Calculated properties

At the MEAM (force field) level, a (11-20)-oriented surface of NiPt (R-3m, #166) (8.1 Å film) shows a specific surface energy of 2.1 J/m². When bulk ZnSnAs2 (I-42d) is measured, the band gap is 0.73 eV. According to DFT-HSE06, a (110)-oriented surface of chalcopyrite zinc tin diarsenide (I-42d, #122) (10.3 Å film) has a computed lowest direct band-gap energy E_dir of 1.069 eV. At the DFT-PBEsol level, Ta substituting for Ti in HfZr2TiO8 (I-4) (1 in 4) shows a computed largest energy gap near the Fermi level of 3.570 eV and a computed HOMO-LUMO gap of 0.000 eV. According to HSE06@PBE, the (010) surface of Mg2ZnO3 (C2/m) (4.5 Å film) has a computed lowest direct band-gap energy E_dir of 2.492 eV. According to DFT-PBEsol, a (11-20)-oriented surface of Al2Sn (P6222, #180) (11.2 Å film) has an electron work function of 4.2 eV. According to DFT-r2SCAN, a (010)-oriented surface of α-plumbous fluoride (5.8 Å film) has an E_vac − E_CBM of 1.5 eV. At the DFT-PBE level, Ni3Pd2Pt3Si4 (Pm, #6) shows a computed VBM–CBM gap of 0.0 eV. At the revPBE level, a (001)-oriented surface of Al2Ga (Immm, #71) (17.4 Å film) shows an electronic DOS in a window of about ±0.2 eV centered on the Fermi energy of 0.465 states/eV per atom. At the DFT-PBEsol level, a (11-20)-oriented surface of Cd3HgSeTe3 (R3m, #160) (6.8 Å film) shows an E_vac − E_CBM of 4.0 eV. At the HSE06@PBE level, a sheet of BiSbSeTe2 (R3m) (2 layers) (remark: doubtful) shows an E_vac − E_CBM of 4.2 eV. At the DFT-PBEsol level, Ga4SbP3 (P-43m) (remark: doubtful: it includes the strain energy of another functional's geometry) shows an energy relative to the composition-weighted average of GaSb and GaP in their F-43m forms of 52.16 meV/atom. At the PET-OMat-S (machine-learned potential) level, HfMoN4W2 (Pm, #6) shows an average volume per atom of 11 Å^3/atom. At the SevenNet-0+D3(BJ) (machine-learned potential) level, the v_Rb^{0} defect in Rb4Se4Ti (P-43m, #215) (36-atom cell, from the pure elements) shows a formation enthalpy of 2.3 eV. According to DFT-r2SCAN, a (11-20)-oriented surface of AgAuCuSn (P3m1, #156) (8.4 Å film) (remark: doubtful: the k-mesh, or the interpolation on it, may be too coarse) has an electronic DOS in a window of about ±0.2 eV centered on the Fermi energy of 0.300 states/eV per atom. According to vdW-DF-C09, a (11-20)-oriented surface of CNNb2 (P3m1, #156) (5.0 Å film) (remark: doubtful: it includes the strain energy of another functional's geometry) has a specific surface energy of 1.8 J/m². At the DFT-PBE level, Al3NiPt (P3m1, #156) shows a cell parameter a of 4.151 Å, a c-axis lattice parameter of 5.075 Å, a crystal density of 7.340 g/cm^3, a mean NN distance of 2.486 Å and a minimum interatomic distance of 2.458 Å. Measurements on undoped MgSiO3 (enstatite, Pbca) find a band gap of 8.8 eV (300 K, normal-incidence specular reflectance). According to DFT-r2SCAN, the Ag_Mg defect in magnesium metasilicate (C2/m, #12) (1 in 6) has a computed largest energy gap near the Fermi level of 2.730 eV and a computed HOMO-LUMO gap of 0.266 eV. According to DFT-PBE, a (010)-oriented surface of S3TaTl (Pnma, #62) (7.1 Å film) has a specific surface energy of 0.1 J/m². Experiment gives PdGe (Pnma) a volume of 15.75 Å³/atom (diffraction). According to DFT-PBE, MnP-type palladium monogermanide has an average volume per atom of 17 Å^3/atom. At the HSE06@PBE level, AlCaLaO4 (I4mm, #107) shows a computed lowest direct band-gap energy E_dir of 5.316 eV. In the lab, bulk GaAs0.5Sb0.5 (alloy, F-43m) shows a band gap of 0.81 eV. At the DFT-PBE level, a (11-20)-oriented surface of CuPt-ordered GaAs0.5Sb0.5 (6.4 Å film) shows a computed VBM–CBM gap of 0.2 eV. According to DFT-PBE, a (11-20)-oriented surface of MgSSeSn (R3m, #160) (7.8 Å film) has an E_vac − E_CBM of 3.5 eV. According to PBE+D3(BJ), a neutral Sb vacancy (7-fold site) in Sb2Te3 (Pnma) (40-atom cell, Te-rich) has a formation enthalpy of 1.7 eV. According to PET-OMAD-S (machine-learned potential), a (110)-oriented surface of HfPtSi (F-43m, #216) (10.8 Å film) has a specific surface energy of 2.2 J/m². At the MACE-MPA-0 (machine-learned potential) level, the (100) surface of La2PtAlSi2 (Imm2) (4.3 Å film) shows a specific surface energy of 1.0 J/m². At the DFT-PBEsol level, In2BP2As (I-4m2) shows an average volume per atom of 21 Å^3/atom. According to PBE+D3(BJ), Sb2STe2 (R3m) has a cell parameter a of 4.147 Å and a c-axis lattice parameter of 28.68 Å. According to HSEsol, the (11-20) surface of Al2CTe (R3m) (5.4 Å film) has an E_vac − E_CBM of 4.0 eV. At the WC level, the (010) surface of Al2B3P5 (Cm) (6.8 Å film) shows an E_vac − E_CBM of 4.8 eV. At the optB88-vdW level, a (110)-oriented surface of Be2CoMn (Fm-3m, #225) (5.6 Å film) shows an electronic DOS in a window of about ±0.2 eV centered on the Fermi energy of 0.692 states/eV per atom, a spin polarization ratio near the Fermi energy of -22.82 % and a maximum atom-resolved spin moment of 3.028 μB. According to DFT (LDA), a neutral Cd-on-Zn antisite in Cd2HgZnTe4 (P3m1) (32-atom cell, from the pure elements) (remark: doubtful: it includes the strain energy of another functional's geometry) has a formation enthalpy of -0.2 eV. Experimentally, bulk HfO2 (phase not stated) has a smallest direct gap of 5.9 eV. At the DFT-PBE level, a (100)-oriented surface of hafnium(IV) oxide (P42/nmc, #137) (7.1 Å film) shows a computed lowest direct band-gap energy E_dir of 3.917 eV.